Calculated properties

r2SCAN predicts that Ga4SnSe7 [Pc, monoclinic] has a calculated smallest valence-to-conduction band separation at the same k-point of 2.15 eV. Experimentally, it has a band gap of 2.55 eV.
revPBE+D3 predicts that stibnite Sb2S3 [Pnma] has an optical dielectric constant of 16.1. Measurements on Sb2S3 (Pnma) find an electronic permittivity of 7.2 (orthorhombic, in the basal plane).
MS2 predicts that cerussite (PbCO3) [Pnma] has a lattice parameter along the a axis of 6.122 angstrom, a unit-cell parameter b of 5.161 angstrom and a cell parameter along the c axis of 8.487 angstrom. In the lab, it shows a = 6.141, b = 5.179, c = 8.492 Å (diffraction, on the paper's own axes).
optB88-vdW predicts that CsNO3-II has a lattice parameter along the a axis of 10.822 angstrom and a cell parameter along the c axis of 7.665 angstrom. In experiments on CsNO3 (P31), a = 10.95, c = 7.8 Å (diffraction).
r2SCANh gives YAl2 [Fd-3m] a lattice parameter along the a axis of 7.849 angstrom. Measurements on YAl2 (Fd-3m) find a = 7.863 Å (powder XRD).
rVV10 predicts that SrMgSnSe4 [Fdd2, orthorhombic] has a calculated energy gap of 1.55 eV. As measured, SrMgSnSe4 (orthorhombic) has a band gap of 1.8 eV.
revTPSS predicts that ferroselite (FeSe2) has a shear modulus (isotropic average) of 99.5 GPa, a polycrystalline elastic modulus E of 238 GPa, a ν_iso of 0.193, a single-crystal elastic constant C11 of 237 GPa, a single-crystal elastic constant C12 of 46.2 GPa and a single-crystal elastic constant C13 of 92.0 GPa.
optB86b-vdW gives CdCl2-type CoCl2 [R-3m, rhombohedral] a lattice parameter along the a axis of 3.485 angstrom and a cell parameter along the c axis of 17.147 angstrom. In the lab, it shows a = 3.544 Å (CdCl2 type).